Simulation summary

Task: estimate the PBE result for orthorhombic Hf4ZrC2N3 (Imm2, no. 44) (+0.5% (001) biaxial strain).
Answer: lattice constant a 3.281 Å, lattice constant b 4.612 Å, lattice constant c 16.25 Å, density 11.77 g/cm³, mean distance to the nearest neighbour 2.277 Å and shortest distance from Zr to its first shell of neighbours 2.306 Å

Q: What does PBE+D3(BJ) give for NbW2MoSe8 (P-6m2) (-4.5% biaxial strain in the (0001) plane)?
A: The lattice constant a is 3.165 Å, the lattice constant c is 25.91 Å, the density is 8.778 g/cm³, the mean distance to the nearest neighbour is 2.525 Å, the shortest distance from Se to its first shell of neighbours is 2.508 Å and the longest distance from Se to its first shell of neighbours is 2.558 Å.

Task: estimate the PBE result for CuPt-ordered Ga0.5Al0.5As.
Answer: lattice constant a 4.067 Å, lattice constant c 19.92 Å, density 4.303 g/cm³ and mean distance to the nearest neighbour 2.487 Å

In experiments on CoSe (freboldite, P63/mmc) at ambient pressure, a = 3.61, c = 5.28 Å. In experiments on CoSe (hexagonal, P63/mmc) at ambient pressure, the density is 7.65 g/cm³ (298 K).
Q: What does PBEsol give for CoSe (P63/mmc) (at 3 GPa)?
A: The lattice constant a is 3.529 Å, the lattice constant c is 5.074 Å, the density is 8.370 g/cm³ and the mean distance to the nearest neighbour is 2.400 Å.

Q: What does PBE give for rhombohedral LaLuAl2O6 (R32, no. 155)?
A: The lattice constant a is 5.338 Å, the lattice constant c is 12.96 Å, the density is 7.228 g/cm³ and the mean distance to the nearest neighbour is 1.991 Å.

Q: What does PBE+U give for monoclinic RbAg3Fe4F12 (Pm, no. 6)?
A: The lattice constant a is 5.793 Å, the lattice constant b is 8.384 Å, the lattice constant c is 5.801 Å and the β of the conventional cell is 90.40 °.

When CrN (B1, Fm-3m) is measured, the density is 6.1 g/cm³ (X-ray density).
Task: estimate the LDA result for tetragonal chromium nitride (CrN) (I4/mmm, no. 139).
Answer: lattice constant a 2.844 Å, lattice constant c 4.010 Å, density 6.759 g/cm³, mean distance to the nearest neighbour 2.005 Å, shortest distance from N to its first shell of neighbours 2.005 Å and longest distance from N to its first shell of neighbours 2.011 Å

Task: estimate the PBEsol result for orthorhombic Ti3VSi8 (C222, no. 21) (-1% (001) biaxial strain).
Answer: lattice constant a 8.029 Å, lattice constant b 8.361 Å, lattice constant c 4.726 Å, density 4.388 g/cm³, mean distance to the nearest neighbour 2.478 Å and shortest distance from Ti to its first shell of neighbours 2.492 Å

Experiment gives CuGaO2 (R-3m) at ambient pressure a density of 6.034 g/cm³ (X-ray).
Task: estimate the r2SCAN+D3(BJ) result for tetragonal copper gallium oxide (CuGaO2) (I4mm, no. 107) (at 16 GPa).
Answer: lattice constant a 3.851 Å, lattice constant c 5.609 Å, density 6.599 g/cm³, mean distance to the nearest neighbour 1.935 Å, shortest distance from Cu to its first shell of neighbours 1.926 Å and longest distance from Cu to its first shell of neighbours 1.926 Å

Q: What does PBEsol give for triclinic InGaAl2S5O (P1, no. 1) (+1.5% (001) biaxial strain)?
A: The lattice constant a is 7.415 Å, the lattice constant b is 7.874 Å, the lattice constant c is 7.847 Å, the density is 3.597 g/cm³, the mean distance to the nearest neighbour is 2.161 Å and the shortest distance from In to its first shell of neighbours is 2.089 Å.

Q: What does PBE give for trigonal CdZn5O6 (P3m1, no. 156) (at 12 GPa)?
A: The lattice constant a is 3.230 Å, the lattice constant c is 16.01 Å, the density is 6.144 g/cm³, the mean distance to the nearest neighbour is 1.961 Å, the shortest distance from Cd to its first shell of neighbours is 2.131 Å and the longest distance from Cd to its first shell of neighbours is 2.172 Å.

Q: What does PBE give for BaCaTi2O6 (P4mm)?
A: The lattice constant a is 3.901 Å, the lattice constant c is 8.553 Å, the density is 4.708 g/cm³, the mean distance to the nearest neighbour is 2.032 Å, the shortest distance from Ca to its first shell of neighbours is 2.477 Å and the longest distance from Ca to its first shell of neighbours is 2.788 Å.

Q: What does PBE+U give for orthorhombic MnCrNiO4 (Cmcm, no. 63)?
A: The lattice constant a is 5.832 Å, the lattice constant b is 8.904 Å and the lattice constant c is 6.455 Å.

Q: What does PBE give for In2GaAl3N6 (P3m1) (at 10 GPa)?
A: The lattice constant a is 3.217 Å, the lattice constant c is 15.89 Å, the density is 5.415 g/cm³, the mean distance to the nearest neighbour is 1.916 Å, the shortest distance from Ga to its first shell of neighbours is 1.910 Å and the longest distance from Ga to its first shell of neighbours is 1.960 Å.

Task: estimate the PBEsol result for InGaN2 (P3m1) (-2% biaxial strain in the (0001) plane).
Answer: lattice constant a 3.287 Å, lattice constant c 5.566 Å, density 6.778 g/cm³, mean distance to the nearest neighbour 1.978 Å, shortest distance from Ga to its first shell of neighbours 1.915 Å and longest distance from Ga to its first shell of neighbours 1.995 Å

Measurements on LaAuGe (P63mc) find a = 4.462, c = 8.161 Å (diffraction).
Q: What does r²SCAN give for hexagonal LaAuGe (P63mc, no. 186)?
A: The lattice constant a is 4.487 Å, the lattice constant c is 8.209 Å, the density is 9.479 g/cm³ and the mean distance to the nearest neighbour is 2.802 Å.

Q: What does r²SCAN give for monoclinic ZrTi2NbSi8 (Pm, no. 6) (uniaxially strained by -1% along [100])?
A: The lattice constant a is 7.066 Å, the lattice constant b is 3.608 Å, the lattice constant c is 7.256 Å, the density is 4.669 g/cm³, the mean distance to the nearest neighbour is 2.506 Å and the shortest distance from Nb to its first shell of neighbours is 2.644 Å.

Task: estimate the PBEsol result for FeCoMnNi (Pmmm) (-1% uniaxial strain along [100]).
Answer: lattice constant a 3.419 Å, lattice constant b 3.466 Å, lattice constant c 3.490 Å, density 9.173 g/cm³, mean distance to the nearest neighbour 2.434 Å and shortest distance from Co to its first shell of neighbours 2.434 Å

Task: estimate the PBE result for hexagonal CdIn2GeO6 (P-6m2, no. 187) (at 15 GPa).
Answer: lattice constant a 3.461 Å, lattice constant c 11.87 Å, density 6.886 g/cm³, mean distance to the nearest neighbour 1.971 Å, longest distance from Ge to its first shell of neighbours 1.998 Å and change in volume -10.24 %

Measurements on unstrained SiO2 (α-cristobalite (cubic), Fd-3m) find a = 7.16 Å (high-temperature cubic form). Measurements on unstrained SiO2 (β-cristobalite (high), Fd-3m) find a density of 2.2 g/cm³ (high-temperature phase).
Q: What does PBEsol give for ideal beta-cristobalite silica (+0.5% (111) biaxial strain)?
A: The lattice constant a is 7.446 Å, the density is 1.934 g/cm³, the mean distance to the nearest neighbour is 1.611 Å, the shortest distance from Si to its first shell of neighbours is 1.609 Å, the longest distance from Si to its first shell of neighbours is 1.613 Å and the strain normal to the (111) plane is -0.368 %.

Q: What does PBE give for InAl2N3 (Cm) (-1.2% biaxial strain in the (010) plane)?
A: The lattice constant a is 11.91 Å, the lattice constant b is 3.282 Å, the lattice constant c is 7.652 Å, the density is 4.833 g/cm³, the mean distance to the nearest neighbour is 1.933 Å and the shortest distance from N to its first shell of neighbours is 1.849 Å.

Q: What does PBE give for orthorhombic Ga5AlAs6 (C222, no. 21) (-1% (001) biaxial strain)?
A: The lattice constant a is 5.706 Å, the lattice constant b is 17.11 Å, the lattice constant c is 5.814 Å, the density is 4.828 g/cm³, the mean distance to the nearest neighbour is 2.482 Å and the shortest distance from Al to its first shell of neighbours is 2.475 Å.

Q: What does PBEsol give for hexagonal Ti2NBr (P-6m2, no. 187) (+2% (0001) biaxial strain)?
A: The lattice constant a is 3.127 Å, the lattice constant c is 6.416 Å, the density is 5.797 g/cm³, the mean distance to the nearest neighbour is 2.314 Å, the shortest distance from Br to its first shell of neighbours is 2.659 Å and the longest distance from Br to its first shell of neighbours is 2.659 Å.

Task: estimate the r²SCAN result for trigonal InGaNAs (P3m1, no. 156) (+0.5% (11-20) biaxial strain).
Answer: lattice constant a 3.777 Å, lattice constant c 6.211 Å, density 5.943 g/cm³, mean distance to the nearest neighbour 2.141 Å, shortest distance from As to its first shell of neighbours 2.385 Å and longest distance from As to its first shell of neighbours 2.654 Å